According to HSE06, LiAgAl2S4 (I-4) (on the lattice of LiAgAl2Se4) has a calculated min. direct gap of 3.561 eV. At the rev-vdW-DF2 level, MoSn3S6Se2 (C2/m) shows a density of states within about 0.4 eV of the Fermi energy of 0.525 states/eV per atom. According to r²SCAN, Mg₂ZnCdTe₄ (No. 6) (under biaxial strain of -2.4% in the (001) plane) (remark: without LO-TO splitting) has a maximum zone-center phonon frequency (no LO-TO splitting) of 275 cm-1. According to rVV10, ZrTi₂Se₆ (No. 148) has a ΔEf of -1.15 eV/atom. At the GGA-PBEsol level, Sc₄Ga₂CN (No. 164) shows a lowest zone-centre optic mode frequency (negative when imaginary) of 73.81 cm-1, a basal-plane ρe-ph at 300 K of 62.77 μΩ·cm, a c-axis ρe-ph at 300 K of 1848 μΩ·cm, a λe-ph of 1.471 and a 300 K electron mean free path of 2.189 nm. At the HSE06 level, FeBi₂ (No. 140) (remark: doubtful) shows a c44 of 13.51 GPa, a Poisson's ratio from the Hill-averaged bulk and shear moduli of 0.368, a longitudinal sound velocity vl (polycrystalline) of 2.716 km s⁻¹, a transverse acoustic velocity vT in polycrystalline form of 1.241 km s⁻¹ and an elastic Debye temperature θD of 143.7 K. At the vdW-DF2 level, LuIn₂Al (No. 123) shows a density of states within about 0.2 eV of the Fermi energy of 0.422 states/eV per atom, an isotropic shear modulus μ (Hill approximation) of 18.83 GPa, an E_Hill of 49.33 GPa, a c11 of 68.32 GPa, a c12 of 29.95 GPa and a c13 of 31.66 GPa. According to GGA-PBEsol, BaSr₃AsBiO (No. 107) has a CBM effective mass of 0.19 m_e. Experiment gives HgF2 (Fm-3m) a volume of 14.17 Å³/atom (diffraction). According to GGA-PBEsol, HgF₂ (mercury(II) fluoride) (No. 62) has an average volume per atom of 13.0 Å³/atom. At the PET-OMat-S (machine-learned potential) level, CoAl₇ (No. 225) shows an average volume per atom of 15.0 Å³/atom. At the optB88-vdW level, Fe₅Sn (No. 164) shows a density of states within about 0.2 eV of the Fermi energy of 0.797 states/eV per atom, a spin polarization P close to the Fermi level of -26.72 % and a largest single-site spin moment (m_max) of 2.434 Bohr magnetons. At the OFR2 level, In2Ga2NP2As (Pmm2) shows a ΔEf of -0.24 eV/atom. At the WC level, VTa (No. 65) shows a density of states within about 0.2 eV of the Fermi energy of 1.663 states/eV per atom and a mean Fermi speed of 3.999 10⁵ m/s. At the GGA-PBEsol level, MgRh₂PdB (No. 123) shows a density of states within about 0.2 eV of the Fermi energy of 0.858 states/eV per atom, an isotropic shear modulus μ (Hill approximation) of 83.55 GPa, an E_Hill of 217.7 GPa, a c11 of 378.0 GPa, a c12 of 101.1 GPa and a c13 of 87.99 GPa. At the GGA-PBEsol level, PtCd₃ (No. 123) shows an average volume per atom of 18.7 Å³/atom. According to HISS, CdInPS (No. 160) has a calculated energy band gap of 2.01 eV. At the r²SCAN level, Cs₄AuCuAs₂ (No. 12) (pressure: 8 GPa) (remark: doubtful) shows a static dielectric constant κ of 11.4. Experiment gives NaN3 (C2/m) a bulk modulus of 17.56 GPa (equation of state). At the PET-MAD-S 1.6 (machine-learned potential) level, NaN3 (I4/mcm) shows an incompressibility of 32 GPa. According to LDA, Mg2GaSn (I4/mmm) has an average volume per atom of 20.4 Å³/atom. At the HSE06 level, La₂Al₂SeS₃ (No. 6) shows an average volume per atom of 22.1 Å³/atom. According to GGA-PBEsol, InGa₂AlP₄ (No. 82) (remark: without LO-TO splitting) has a maximum zone-center phonon frequency (no LO-TO splitting) of 419 cm-1. In the lab, H2MgO2 (P-3m1) shows a volume of 8.15 Å³/atom (diffraction). According to GGA-PBEsol, H2MgO2 (Cm) has an average volume per atom of 7.7 Å³/atom. According to MACE-MPA-0 (machine-learned potential), Hf₂SnSiO₈ (No. 119) has an average volume per atom of 12.3 Å³/atom. According to r²SCAN, CsLiCu₂Br₄ (No. 23) (+1% strain applied along the [100] axis) has an E(ε) − E(0) of 0.150 meV per atom and a uniaxial stress σ (positive in tension) of 0.149 GPa. At the HSE06 level, La₃ScS₆ (No. 156) (remark: doubtful) shows a CBM effective mass of 1.26 m_e. At the HSE06 level, Li₂MgZnAs₂ (No. 115) (remark: doubtful: it includes the strain energy of another functional's geometry) shows a LiMgAs–LiZnAs mixing energy (F-43m endmembers as reference) of 11.87 meV per atom. At the vdW-DF-C09 level, HfTiSe₂Te₂ (No. 6) (under biaxial strain of +0.5% in the (100) plane) shows an average volume per atom of 25.1 Å³/atom. At the GGA-PBEsol level, SrMgNiGa (No. 160) shows an incompressibility of 43 GPa. According to HSE06, anti-CdI2-type dititanium monoxide (sheared by +4.5% between the [11-20] and [1-100] axes) (remark: without LO-TO splitting) has a maximum zone-center phonon frequency (no LO-TO splitting) of 515 cm-1. At the GGA-PBEsol level, In₃GaP₂Sb₂ (No. 8) (pressure: 3 GPa) shows a calculated energy band gap of 0.00 eV. At the r²SCAN level, SrAl₂GaGe (No. 44) shows a λe-ph of 0.481 and a 300 K electron mean free path of 7.627 nm. At the HSE06 level, CoSbS4 (C2/m) (on the lattice of CoAsS4) shows a calculated energy band gap of 0.94 eV.